Calculated properties

AsO<sub>6</sub>ScZn<sub>2</sub> [C2/c, #15] by DFT (r2SCAN) → bandgap (r2SCAN, SOC not included) 2.97 eV
Ce<sub>2</sub>N<sub>2</sub>Te [I4/mmm, #139] by DFT (r2SCAN) → bandgap (r2SCAN, SOC not included) 0.80 eV
ClCsO<sub>3</sub>U [P2<sub>1</sub>/m, #11] by DFT (r2SCAN) → bandgap (r2SCAN, SOC not included) 2.10 eV
monoclinic CaAgScTe3 [P21/m, #11] by DFT (r2SCAN) → bandgap (r2SCAN, SOC not included) 0.53 eV
La<sub>3</sub>Rb<sub>4</sub>ScSe<sub>8</sub> [R-3m, #166] by DFT (r2SCAN) → bandgap (r2SCAN, SOC not included) 2.24 eV
AgF [P6<sub>3</sub>/mcm, #193] by DFT (r2SCAN) → bandgap (r2SCAN, SOC not included) 0.62 eV [measured: AgF (phase not stated): band gap 2.8 eV (single crystal, indirect)]
BaLaMnN<sub>4</sub> [P2<sub>1</sub>/m, #11] by DFT (r2SCAN) → bandgap (r2SCAN, SOC not included) 1.34 eV
AgAsCsNa [P2<sub>1</sub>/m, #11] by DFT (r2SCAN) → bandgap (r2SCAN, SOC not included) 1.11 eV
C<sub>12</sub>H<sub>13</sub>N<sub>3</sub>O<sub>3</sub> [P-1, #2] by DFT (r2SCAN) → bandgap (r2SCAN, SOC not included) 1.74 eV
As<sub>2</sub>Ca<sub>4</sub>S [I-42d, #122] by DFT (r2SCAN) → bandgap (r2SCAN, SOC not included) 2.02 eV
Ca4BiSbO [I4mm] by DFT (r2SCAN) → bandgap (r2SCAN, SOC not included) 1.23 eV
LiCaBrCl2 [P21/m] by DFT (r2SCAN) → bandgap (r2SCAN, SOC not included) 5.77 eV
La3WO6(BO3) [P63] by DFT (r2SCAN) → bandgap (r2SCAN, SOC not included) 3.78 eV
CrO<sub>4</sub>Sr [I4<sub>1</sub>/a, #88] by DFT (r2SCAN) → bandgap (r2SCAN, SOC not included) 2.72 eV [measured: CrO4Sr (P21/c): band gap 2.44 eV]
orthorhombic Ba2 O10 Pb1 S1 Si2 [Pnma, No. 62] by DFT (r2SCAN) → bandgap (r2SCAN, SOC not included) 4.52 eV
Ba<sub>4</sub>F<sub>24</sub>HP<sub>3</sub> [P-1, #2] by DFT (r2SCAN) → bandgap (r2SCAN, SOC not included) 7.26 eV
C<sub>14</sub>H<sub>10</sub>O<sub>10</sub> [P-1, #2] by DFT (r2SCAN) → bandgap (r2SCAN, SOC not included) 2.15 eV
La<sub>10</sub>Se<sub>19</sub> [P4<sub>2</sub>/n, #86] by DFT (r2SCAN) → bandgap (r2SCAN, SOC not included) 0.82 eV
K<sub>2</sub>S<sub>6</sub>Sc<sub>2</sub>Ti [C2/m, #12] by DFT (r2SCAN) → bandgap (r2SCAN, SOC not included) 1.29 eV
Cl<sub>2</sub>Si [Pnma, #62] by DFT (r2SCAN) → bandgap (r2SCAN, SOC not included) 2.11 eV
Mg2(OH)3Cl [Pnma] by DFT (r2SCAN) → bandgap (r2SCAN, SOC not included) 5.80 eV
rhombohedral YOF [R-3m] by DFT (r2SCAN) → bandgap (r2SCAN, SOC not included) 5.49 eV [measured: band gap 7.2 eV (powder)]
Be<sub>4</sub>FH<sub>7</sub> [Pmn2<sub>1</sub>, #31] by DFT (r2SCAN) → bandgap (r2SCAN, SOC not included) 6.42 eV
CCuK<sub>5</sub>O<sub>5</sub> [Aem2, #39] by DFT (r2SCAN) → bandgap (r2SCAN, SOC not included) 1.44 eV
GeO<sub>9</sub>Rb<sub>2</sub>Si<sub>3</sub> [P6<sub>3</sub>/m, #176] by DFT (r2SCAN) → bandgap (r2SCAN, SOC not included) 5.16 eV
RuMo2Se4 [P-1] by DFT (r2SCAN) → bandgap (r2SCAN, SOC not included) 0.71 eV [measured: RuMo2Se4 (Chevrel phase, R-3): band gap 1.3 eV]
K<sub>2</sub>O<sub>6</sub>PoTe [Fm-3m, #225] by DFT (r2SCAN) → bandgap (r2SCAN, SOC not included) 1.55 eV
F<sub>4</sub>Sn [Cmmm, #65] by DFT (r2SCAN) → bandgap (r2SCAN, SOC not included) 4.31 eV
KSr2GaO4 [Cmcm] by DFT (r2SCAN) → bandgap (r2SCAN, SOC not included) 2.84 eV
FSY [C2/m, #12] by DFT (r2SCAN) → bandgap (r2SCAN, SOC not included) 3.30 eV
GeS [Fddd, #70] by DFT (r2SCAN) → bandgap (r2SCAN, SOC not included) 0.85 eV [measured: GeS (orthorhombic): band gap 1.6 eV (indirect)]
I<sub>2</sub>K<sub>4</sub>O<sub>9</sub> [P6<sub>3</sub>/mmc, #194] by DFT (r2SCAN) → bandgap (r2SCAN, SOC not included) 2.83 eV